Simulation summary

With Boltzmann equation in the hybrid HSE06, we obtain for BaSm2O4 (#62) a relative coherence contribution to the lattice thermal conductivity at 300 K (BTE, HSE06) of 12.00 %, a max-to-min anisotropy ratio of the phonon thermal conductivity at 300 K from HSE06 BTE calculations of 2.52, a smallest eigenvalue of κ_lat (HSE06, phonon BTE, T = 300 K) of 2.28 W m⁻¹ K⁻¹, a HSE06-BTE average phonon linewidth normalized by frequency at 300 K of 3.20 %, a direction-averaged lattice thermal conductivity κ_lat at 300 K from the HSE06 phonon BTE of 3.53 W m⁻¹ K⁻¹ and an average lattice thermal conductivity at 300 K for a grain size of 20 nm (HSE06) of 1.9 W m⁻¹ K⁻¹. Calculations on chalcopyrite magnesium silicon arsenide (#122) with evGW0 yield a theoretical electronic band gap of 2.17 eV. Measurements on MgSiAs2 (I-42d) find an optical gap of 1.83 eV (at an unstated temperature). With r²SCAN+rVV10, we obtain for Ge2Te3 (#162) a phonon mean free path at which the normalized cumulative κ_L reaches 0.5 (BTE with r2SCAN, T = 300 K) of 30.2 nm and a four-phonon (4ph) share of scattering among the phonons responsible for heat transport at 300 K from the Peierls–Boltzmann equation in r2SCAN of 6.0 %. Calculations on Hg2Tl6Sb (#189) with DFT-r2SCAN yield a shear modulus of 7 GPa and a Young's modulus of 18 GPa. Calculations on Cu2ZnSiSeS3 (#8) with DD-r²SCANH with spin-orbit coupling yield a DD-r²SCANH direct–fundamental gap difference E_g,dir − E_g of 0.00 eV. With DFT-r2SCAN, we obtain for Bi3SbO7 (P-1) a ρ of 8.65 g cm⁻³, a decomposition energy (negative if stable) of -13 meV atom⁻¹ and a cohesive energy of the solid of 4.09 eV atom⁻¹. With DFT-r2SCAN, we obtain for Sc3SiTe2 (C2/m) an optical transmission window width above the lowest-energy plasmon of 0.00 eV, a width of the photon-energy range with indefinite permittivity of 0.04 eV, a metric chroma (C*) of 4, a CIE 1976 lightness (L*) of 68, a CIELAB a* of 3 and a b* of 2. With DFT-r2SCAN, we obtain for a (310) slab of Fe5Co4 (#139) a surface energy of 2.89 J/m^2. Calculations on a (101) slab of Nb4CrSi3 (#140) with DFT-r2SCAN yield a surface energy of 2.33 J/m^2. Calculations on BaZrTe3 (Pnma) with DFT-r2SCAN yield a theoretical minimum direct band gap of 0.17 eV. With a photodiode's simulation (drift-diffusion, with HSE06's gap and AMSET on r²SCAN's bands), we obtain for MgHgTe2 (#122) (wavelength: 355, thickness: 2000, diameter: 80, bias: 5, gap: HSE06, bands: semilocal) a photodetector bandwidth of 7.10 GHz, a photodiode quantum efficiency (QE) at 355 nm of 100 %, a η × f_3dB of 7.10 GHz and a J_sat of 517.5 A/cm². With HSE06, on the structure from r²SCAN+U+rVV10, of the electrons alone, at long wavelengths, we obtain for Mg2NiWO6 (#146) a real part of the refractive index of 2.068 and a birefringence of 0.011. Calculations on Mg5O2(AsO4)2 (#2) (no spin) with r²SCAN+U yield a K_0 of 70 GPa. With r²SCAN+rVV10, we obtain for CuIn2AsTe2 (#119) a maximum directional lattice thermal conductivity at 300 K from the Boltzmann transport equation with r2SCAN of 9.74 W m⁻¹ K⁻¹ and a κ_L enhancement of the isotopically pure crystal over natural abundance at 300 K in r2SCAN with van der Waals interactions of 0.96 %. Calculations on epsilon-Hf3N2 with DFT-r2SCAN yield an electrical resistivity at 300 K of 29.3 micro-ohm cm. Calculations on Hg2Cd2ZnTe5 (#5) with DFT-HSE06 yield a theoretical electronic band gap of 1.00 eV.